Simulation summary

We ran r2SCAN+rVV10 on Mn5Fe2S8 (C2) and found that its volume is 20.7 Å³ per atom. When Na2PdGe (P63/mmc) is calculated with DFT (r2SCAN), the volume is 21.9 Å³ per atom. We ran DFT (r2SCAN) on Ba2VO4 (I4/mmm) and found that its volume is 15.2 Å³ per atom. We ran DFT (r2SCAN) on Sr2BN2Br (R-3m) and found that its volume is 21.7 Å³ per atom. We ran DFT-PBEsol on K2SnBr6 (Pc) and found that its volume is 36.4 Å³ per atom. When Cs2PtF6 (P-3m1) is calculated with hybrid DFT (HSE06), the volume is 19.7 Å³ per atom. We ran DFT (r2SCAN) on Li9Sn2Si (P-3m1) and found that its volume is 16.8 Å³ per atom. We ran DFT (r2SCAN) on Ti2SiP (P21/m) and found that its volume is 15.2 Å³ per atom. We ran DFT (r2SCAN) on BaAg2TiSe4 (Pma2) and found that its volume is 30.4 Å³ per atom. Experiment gives CaSiN2 (Pbca) a volume of 12.11 Å³/atom (150 K, diffraction). We ran hybrid DFT (HSE06) on CaSiN2 (I-42d) and found that its volume is 12.0 Å³ per atom. We ran DFT (r2SCAN) on EuPtAlSn (Cmc21) and found that its volume is 22.2 Å³ per atom. As measured, RbLaSe2 (R-3m) has a volume of 33.60 Å³/atom (153 K, diffraction). When RbLaSe2 (R-3m) is calculated with r2SCAN+rVV10, the volume is 33.6 Å³ per atom. When Cd3PI3 (Cmc21) is calculated with DFT-PBE, the volume is 38.1 Å³ per atom. We ran r2SCAN+rVV10 on BaSe11O23 (Pm) and found that its volume is 14.6 Å³ per atom. When Rb2PdTe2 (Immm) is calculated with DFT-PBE, the volume is 36.6 Å³ per atom. We ran r2SCAN+rVV10 on ReF4 (Cmce) and found that its volume is 12.4 Å³ per atom.